Calculated properties

jacobsite (Fe$_{2}$MnO$_{4}$) by r2SCANh -> mean atomic volume 11 Å^3/atom; vs experiment: volume = 10.96 Å³/atom (diffraction)
ZnBaP$_{2}$O$_{7}$ (space group P$\bar{1}$) by HSE06+D3 -> E$_{f}$ -2.6 eV per atom
CuSr$_{2}$O$_{2}$Br$_{2}$ (space group I4/mmm) by r2SCAN+rVV10 -> lattice parameter a 3.970 Å, c 17.254 Å; vs experiment: a = 3.991, c = 17.136 Å (single crystal, single-crystal X-ray diffraction)
Heusler Ni2NbGa (space group Fm-3m) by DFT (LDA) -> mean atomic volume 13 Å^3/atom
Al$_{2}$Ca$_{3}$Si$_{3}$O$_{12}$ (space group Ia$\bar{3}$d) by HSE06+D3 -> elastic stiffness c33 338 GPa, elastic stiffness c44 107 GPa, elastic stiffness c66 107 GPa; vs experiment: C44 = 104.6 GPa (grossular, garnet, single crystal, 298 K, 99 mol% grossular)
HoMnO3 (space group P63cm) by revPBE+D3 -> E$_{f}$ -2.7 eV per atom
rock-salt KBr by r2SCANh -> characteristic Debye temperature Θ 179 K; vs experiment: Debye temperature = 179 K (calorimetric)
CuLa$_{3}$GeSe$_{7}$ (space group P6$_{3}$) by DFT (r2SCAN) -> computed E$_{g}$^dir 1.58 eV; vs experiment: band gap = 2.0 eV (hexagonal, approximate value)
312 MAX phase Ti$_{3}$GeC$_{2}$ by RPBE (remark: the same as without the splitting, since it is a metal in RPBE) -> highest vibrational frequency at Γ including longitudinal-transverse optical splitting 645 1/cm
MnGdO$_{3}$ (space group Pnma) by DFT (PBE) -> computed E$_{g}$^dir 0.65 eV
alpha-PtTi by MACE-MPA-0 (a learned potential that was trained on PBE), at its own relaxed structure and not DFT's -> E$_{f}$ -0.9 eV per atom
SrN$_{2}$O$_{6}$ (space group Pa$\bar{3}$) by hybrid DFT (HSE06) -> elastic stiffness c33 40.7 GPa, elastic stiffness c44 14.8 GPa, elastic stiffness c66 14.8 GPa; vs experiment: C44 = 14.6 GPa (single crystal, 293 K, ultrasonic)
cubic SrCl$_{2}$ by r2SCAN0 -> zone-center transverse-optic mode frequency ω$_{TO}$ 142 1/cm; vs experiment: zone-centre TO phonon = 138 cm⁻¹ (fluorite, single crystal, 300 K, infrared reflectivity)
C15 Al$_{2}$La by vdW-DF3-opt2 -> mean atomic volume 22 Å^3/atom
δ-TiH$_{2}$ (space group Fm$\bar{3}$m) by BEEF-vdW -> E$_{f}$ -0.4 eV per atom; vs experiment: formation enthalpy = -144 kJ/mol (cubic, 298 K)
CoRbF$_{3}$ (space group Pm$\bar{3}$m) by vdW-DF3-opt2 -> lattice parameter a 4.111 Å; vs experiment: a = 4.127 Å (cubic perovskite)
Sr2CuO2Cl2 (space group I4/mmm) by r2SCAN+D4 -> lattice parameter a 3.952 Å, c 15.658 Å; vs experiment: a = 3.97 Å
Nowotny chimney-ladder Mn$_{15}$Si$_{26}$ by DFT (r2SCAN) -> site-resolved spin magnetic moment of Mn 1.50 μB
BiTeI (space group P3m1) by HSEsol -> computed E$_{g}$^dir 1.67 eV; vs experiment: BiTeI (P-3m1): band gap = 0.38 eV
CuSO$_{4}$ (space group Pnma) by DFT (PBEsol) -> computed E$_{g}$ 0.4 eV
Be (space group P6$_{3}$/mmc) by rVV10 (remark: the same as without the splitting, since it has no polar mode) -> highest vibrational frequency at Γ including longitudinal-transverse optical splitting 715 1/cm
Pb2V2O5(SeO3)2 (space group P-1) by optB86b-vdW -> E$_{f}$ -1.7 eV per atom
MgCr2O4 (space group Fd-3m) by DFT (r2SCAN) -> computed E$_{g}$ 2.8 eV; vs experiment: MgCr2O4 (Fd-3m): band gap = 3.1 eV (nanostructure)
SrIn2As2 (space group P63/mmc) by optB86b-vdW -> elastic stiffness c33 85.9 GPa, elastic stiffness c44 27.2 GPa, elastic stiffness c66 30.9 GPa